Q: What does SevenNet-l3i5 (machine-learned potential) give for IrNiCu2Ag3 in Cm?
A: The volume is 14.9 Å³ per atom.

Q: What does HSE06 hybrid DFT give for NiAg2Cu2Al5 in Cm?
A: The volume is 15.1 Å³ per atom.

Task: estimate the SevenNet-0 (machine-learned potential) result for Fe5Ga2Si in #139.
Answer: volume 11.7 Å³ per atom

Q: What does revPBE0 give for SrNbNO2 in #140?
A: The volume is 13.0 Å³ per atom.

Q: What does DFT (PBEsol) give for MgZn6Se5Te2 in R3m (-0.8% biaxial strain in the (0001) plane)?
A: The volume is 24.2 Å³ per atom.

Q: What does DFT-LDA give for SrAlO3 in #221?
A: The volume is 10.6 Å³ per atom.

Q: What does PET-OMAD-S (machine-learned potential) give for Pd2AuTe6 in #162 (-1.2% (0001) biaxial strain)?
A: The volume is 24.1 Å³ per atom.

Q: What does HSE06 hybrid DFT give for Y3O4At in #123?
A: The volume is 18.4 Å³ per atom.

Task: estimate the MACE-MPA-0 (machine-learned potential) result for Ni5Co2Pt4 in Cm.
Answer: volume 12.9 Å³ per atom

Task: estimate the SCAN+rVV10 result for ordered In0.25Al0.75Sb0.75As0.25 in #156.
Answer: volume 28.7 Å³ per atom

Task: estimate the HSE06 hybrid DFT result for Sr2In6Sn in P-3m1.
Answer: volume 28.9 Å³ per atom

Task: estimate the r2SCAN meta-GGA result for Zr2FeAu in #26.
Answer: volume 18.4 Å³ per atom

Task: estimate the WC result for Nb2WHfO8 in #65.
Answer: volume 11.8 Å³ per atom

Task: estimate the DFT (PBEsol) result for cubic Laves phase TaBe2.
Answer: volume 11.3 Å³ per atom

Task: estimate the PET-OMat-S (machine-learned potential) result for NbMnPt4Al2 in #123 (remark: not the ground state).
Answer: volume 15.2 Å³ per atom

Task: estimate the OFR2 result for W2Ru5Pt in #38.
Answer: volume 14.1 Å³ per atom

Task: estimate the DFT (PBEsol) result for Ca2MoO4 in #139.
Answer: volume 12.8 Å³ per atom

Task: estimate the r2SCAN+D3(BJ) result for Kr in P63/mmc.
Answer: volume 46.3 Å³ per atom

Task: estimate the MACE-MPA-0 (machine-learned potential) result for MgCdZn4O6 in P3 (-3% biaxial strain in the (0001) plane).
Answer: volume 12.6 Å³ per atom

Task: estimate the r2SCAN meta-GGA result for InPbGaF6 in #149.
Answer: volume 18.2 Å³ per atom

Task: estimate the AM05 result for L12 Pt3Sn in #221.
Answer: volume 15.9 Å³ per atom
Experimentally, it has a volume of 16.00 Å³/atom (diffraction).

Q: What does r2SCAN+rVV10 give for Ge5Te6 in #166 (-1% (0001) biaxial strain)?
A: The volume is 26.7 Å³ per atom.

Q: What does r2SCAN+D3(BJ)-ATM give for C6F6 in #14?
A: The volume is 12.0 Å³ per atom.
Experimentally, C6F6 (I41/a) has a volume of 12.62 Å³/atom (125 K, diffraction).

Task: estimate the PET-OMat-S+D3(BJ) (machine-learned potential) result for ordered In0.75Ga0.25Te0.5Se0.5 in #160 (-2.4% (0001) biaxial strain).
Answer: volume 29.8 Å³ per atom